DFT results

| Compound | Space group | Case | Method | Remark | Result | experiment |
|---|---|---|---|---|---|---|
| CsCl-type TaW | - | - | PET-OMat-S (machine-learned potential) | - | volume 17 A^3/atom | - |
| rhombohedral LaAlO₃ | - | +1.5% uniaxial deformation along [11-20] | PBEsol | doubtful | m_h* (harmonic average over directions) 1.570 m_e | - |
| In₃ScN₄ | Pc | - | LDA | - | average electron effective mass 0.17 m_e | - |
| AuTlTe2 | I-4m2 | -2.25% biaxial strain in the (001) plane, other dimensions held | r2SCAN | - | D(E) averaged from about 0.2 eV below to about 0.2 eV above E_F 0.500 states/eV per atom; average electron speed at the Fermi level 6.378 10⁵ m/s; ΔE vs. the undeformed cell 6.340 meV/atom; average in-plane stress (σ_xx + σ_yy)/2 (tensile > 0) -1.642 GPa | - |
| K₆NbVSe₈ | R3 | - | PBEsol | - | formation enthalpy -1.0 eV/atom | - |
| CoFe | C2/m | - | PBE | - | net magnetization 2.2 μB/atom | CoFe (ordered CsCl type, Pm-3m): saturation moment per atom = 2.5 μB (298 K, atomically ordered, approximate value) |
| Al₄TeSSe₂ | - | free-standing 2D crystal | HSE06@PBE | - | calculated minimum vertical band gap 2.175 eV | - |
| AlBN₂ | P-4m2 | -3.6% equibiaxial strain in (001) | PBEsol | doubtful | m_h* (harmonic average over directions) 0.856 m_e | - |
| BaSnSO6 | F-43m | - | r2SCAN | - | volume 12 A^3/atom | - |
| Mn2P2S3Se3 | R3 | +0.5% biaxial strain in the (0001) plane | HSE06 | - | calculated band-gap energy 2.6 eV | - |
| GeSi7 | Pmm2 | +3% shear strain between [100] and [010] | PET-OMAD-S (machine-learned potential) | without LO-TO splitting | ω_max(Γ) 498 1/cm | - |
| cubic ZrO₂ | Fm-3m | P = 12 GPa | GW (G0W0 from LDA) | - | calculated minimum vertical band gap 5.557 eV | ZrO2 (monoclinic, P21/c) at ambient pressure: smallest direct gap = 5.3 eV (electron energy loss spectroscopy) |